B9P11 (space group Pm); HSE06 hybrid DFT; theoretical bandgap: 0.9 eV
LaScS3 (space group Pnma); GGA-PBE; modulus of rigidity (G): 34.5 GPa; modulus of elasticity in tension: 89 GPa
PtAgO3 (space group Fd-3m); r2SCAN meta-GGA; ρ_calc: 9.22 g cm⁻³; E_coh per atom: 3.84 eV/atom; Fermi-level density of states: 0.543 per eV per atom
BaFe2O4 (space group P-62c); r2SCAN+U; magnetic moment: 0.0 μB/atom
LiYCoN2 (space group P21/c); r2SCAN meta-GGA; enthalpy of formation: -0.9 eV/atom
ZrIrBe (space group P-62m); r2SCAN meta-GGA; modulus of rigidity (G): 103.5 GPa; modulus of elasticity in tension: 264 GPa
GaSeBr (space group P3m1); r2SCAN meta-GGA; ε_∞ (r2SCAN): 4.95
FeHfAs (space group Pnma), without spin polarization; r2SCAN meta-GGA; ρ_calc: 11.68 g cm⁻³; E_coh per atom: 5.21 eV/atom; Fermi-level density of states: 0.765 per eV per atom
double perovskite lanthanum nickel manganese oxide (space group P2_1/c); r2SCAN+U; largest atomic magnetic moment: 2.73 Bohr magnetons; μ_0M: 0.50 T; energy advantage of parallel spin alignment over the best alternative arrangement: 30 meV per magnetic atom [measured: saturation moment per atom = 0.42 μB (polycrystal, magnetization at 5 K); La2NiMnO6 (double perovskite): ordered moment = 3 μB (ceramic, for Mn, neutron diffraction)]
jadeite-type NaAlGe2O6 (space group C2/c); GGA-PBE; theoretical bandgap: 3.2 eV
IrNiCeH2 (space group P6_3/mmc); r2SCAN meta-GGA; ρ_calc: 10.07 g cm⁻³; E_hull (compound itself excluded from the hull): 54 meV per atom; E_coh per atom: 4.61 eV/atom; Fermi-level density of states: 0.32 per eV per atom
ZnNi2LiH6 (space group P4/mmm); r2SCAN meta-GGA; ρ_calc: 4.82 g cm⁻³; E_hull (compound itself excluded from the hull): 138 meV per atom; E_coh per atom: 2.69 eV/atom; Fermi-level density of states: 0.18 per eV per atom
NaGdC2O6 (space group Pmc2_1); r2SCAN meta-GGA; ρ_calc: 4.51 g cm⁻³; E_coh per atom: 6.00 eV/atom
barium orthoborate (space group R-3c); r2SCAN meta-GGA; theoretical minimum direct band gap: 4.98 eV
strontium yttrium tantalate (space group R-3); HSE06 hybrid DFT; theoretical bandgap: 5.4 eV [measured: Sr2YTaO6 (P21/c): optical gap = 4.7 eV (at room temperature, from the onset of optical absorption)]
MoReOs2 (space group Cmcm); r2SCAN meta-GGA; theoretical bandgap: 0.0 eV